{"compound": "Ba3As2Sb", "space_group": "#189", "method": "PET-OMat-S+D3(BJ) (machine-learned potential)", "volume per atom [A^3/atom]": 37.9}
{"compound": "B2Al2AsSb3", "space_group": "#42", "method": "r2SCAN", "volume per atom [A^3/atom]": 22.2}
{"compound": "Mo2Al2WC5", "space_group": "#160", "method": "PBEsol", "volume per atom [A^3/atom]": 10.0}
{"compound": "monoclinic ScOF", "system": "(001) biaxial strain, ε = +1%", "expt.": "unstrained ScOF (P21/c): volume = 11.46 Å³/atom (diffraction)", "method": "r2SCAN", "volume per atom [A^3/atom]": 11.7}
{"compound": "PdNi3GeSi3", "space_group": "R3", "method": "r2SCAN", "volume per atom [A^3/atom]": 12.3}
{"compound": "NbHfF6", "space_group": "#225", "system": "(111) biaxial strain, ε = -1%", "method": "CHGNet 0.3.0 (machine-learned potential)", "volume per atom [A^3/atom]": 19.0}
{"compound": "InAlW2S8", "space_group": "#8", "method": "r2SCAN", "volume per atom [A^3/atom]": 20.1}
{"compound": "CuPt4NiCo4", "space_group": "#8", "method": "r2SCAN", "volume per atom [A^3/atom]": 12.9}
{"compound": "TiCr5Ga2", "space_group": "P-4m2", "system": "-1.5% uniaxial strain along [100]", "method": "PET-OMat-S (machine-learned potential)", "volume per atom [A^3/atom]": 12.6}
{"compound": "SnAg3", "space_group": "#194", "system": "(10-10) biaxial strain, ε = +0.8%", "expt.": "unstrained SnAg3 (Pmmn): volume = 18.49 Å³/atom (diffraction)", "method": "r2SCAN", "volume per atom [A^3/atom]": 19.0}
{"compound": "C14H14N4O6", "space_group": "#2", "system": "uniaxial [010] strain of +2.4%", "expt.": "unstrained C14H14N4O6 (P-1): volume = 8.87 Å³/atom (100 K, diffraction)", "method": "rVV10", "volume per atom [A^3/atom]": 8.8}
{"compound": "RuCo2Ir2ZnGa2", "space_group": "P4mm", "method": "HISS", "volume per atom [A^3/atom]": 13.3}